First-principles data

Calculations on Ba$_2$HfO$_4$ in I4/mmm, no. 139 (pressurized to 12 GPa) with optB88-vdW yield a lowest optical phonon at the zone centre (negative if imaginary) of 109.8 cm⁻¹. With rev-vdW-DF2, we obtain for alpha-platinic oxide in P$\bar{3}$m1, no. 164 a lowest optical phonon at the zone centre (negative if imaginary) of 496.4 cm⁻¹. Calculations on BaMoSe$_4$ in I4$_1$/a, no. 88 with PBEsol yield a lowest optical phonon at the zone centre (negative if imaginary) of -29.87 cm⁻¹. Calculations on Cd$_4$S$_3$Te in P3m1, no. 156 (-2.4% isotropic strain within the (0001) plane) with r2SCAN yield a lowest optical phonon at the zone centre (negative if imaginary) of 22.04 cm⁻¹. Calculations on antiperovskite Cr$_3$GaN in Pm$\bar{3}$m, no. 221 with r2SCAN yield a lowest optical phonon at the zone centre (negative if imaginary) of 94.03 cm⁻¹. With MACE-MPA-0 (machine-learned potential), we obtain for CsO$_6$Te$_2$ in Fd$\bar{3}$m, no. 227 a lowest optical phonon at the zone centre (negative if imaginary) of 59.00 cm⁻¹. Calculations on hexagonal gallium mononitride (+2.4% uniaxial deformation along [1$\bar{1}$00], cell otherwise fixed) with PET-OMAD-S (machine-learned potential) yield a lowest optical phonon at the zone centre (negative if imaginary) of 132.4 cm⁻¹. With rev-vdW-DF2, we obtain for cubic tripotassium bismuthide in Fm$\bar{3}$m, no. 225 (+2% uniaxial deformation along [110], cell otherwise fixed) a lowest optical phonon at the zone centre (negative if imaginary) of 50.01 cm⁻¹. Calculations on AuInBr4 in C2/m with PBE+D3(BJ) yield a lowest optical phonon at the zone centre (negative if imaginary) of -57.62 cm⁻¹. Calculations on GaSe (gallium monoselenide) in C2/m, no. 12 with optB88-vdW yield a lowest optical phonon at the zone centre (negative if imaginary) of 102.5 cm⁻¹. Calculations on delta′-LiAl3 in Pm-3m (+1.5% uniaxial strain along [111]) with PBEsol yield a lowest optical phonon at the zone centre (negative if imaginary) of 208.9 cm⁻¹. With PBE, we obtain for Ge3Si2C in I-4m2 a lowest optical phonon at the zone centre (negative if imaginary) of 93.71 cm⁻¹. Calculations on Y2O3 in R-3c with PET-MAD-S 1.6 (machine-learned potential) yield a lowest optical phonon at the zone centre (negative if imaginary) of 155.6 cm⁻¹. Calculations on 1T-hafnium(IV) selenide (+1.5% shear, axes [11$\bar{2}$0] and [0001]) with PBE+D3(BJ) yield a lowest optical phonon at the zone centre (negative if imaginary) of 93.57 cm⁻¹. With PET-MAD-S 1.6 (machine-learned potential), we obtain for Cd$_5$S$_2$SeTe$_2$ in R3m, no. 160 a lowest optical phonon at the zone centre (negative if imaginary) of 23.06 cm⁻¹. Calculations on MoSe$_4$W in P$\bar{6}$m2, no. 187 (-0.75% isotropic strain within the (0001) plane) with PBE+D3(BJ) yield a lowest optical phonon at the zone centre (negative if imaginary) of 29.06 cm⁻¹, a mean electronic relative permittivity of 13.70 and a long-wavelength refractive index (mean over directions) of 3.702. With PBEsol, we obtain for δ-WN in P-6m2 (+2.4% uniaxial strain along [1-100]) a lowest optical phonon at the zone centre (negative if imaginary) of 458.4 cm⁻¹. With SevenNet-l3i5 (machine-learned potential), we obtain for Br$_3$Cs$_2$Rb in I4/mmm, no. 139 a lowest optical phonon at the zone centre (negative if imaginary) of 14.23 cm⁻¹. With SevenNet-0 (machine-learned potential), we obtain for C$_3$Ge$_3$Si$_5$Sn in Cm, no. 8 a lowest optical phonon at the zone centre (negative if imaginary) of 56.82 cm⁻¹. With revPBE, we obtain for a 2D form of P (elemental phosphorus) (-0.8% in-plane biaxial strain) a lowest optical phonon at the zone centre (negative if imaginary) of 141.9 cm⁻¹. With PET-OMat-S (machine-learned potential), we obtain for SnZnSSe in P3m1 a lowest optical phonon at the zone centre (negative if imaginary) of 31.31 cm⁻¹. With PBEsol, we obtain for Pb2ZrTiO6 in I4/m a lowest optical phonon at the zone centre (negative if imaginary) of -72.86 cm⁻¹, a mean electronic relative permittivity of 7.588, a long-wavelength refractive index (mean over directions) of 2.755 and a birefringence (extraordinary less ordinary index) of 0.022. In the lab, PbZr0.5Ti0.5O3 (alloy, P4mm) shows a refractive index of 2.54 (film, ellipsometry at 633 nm). In the lab, PbZr0.5Ti0.5O3 (perovskite, P4mm) shows an electronic permittivity of 5.64 (film, spectroscopic ellipsometry). Calculations on Fe2PtNi in R3m with EAM (force field) yield a lowest optical phonon at the zone centre (negative if imaginary) of 60.02 cm⁻¹. With PET-OMat-S (machine-learned potential), we obtain for CuPt-ordered AsGa$_2$Sb in R3m, no. 160 a lowest optical phonon at the zone centre (negative if imaginary) of 49.19 cm⁻¹.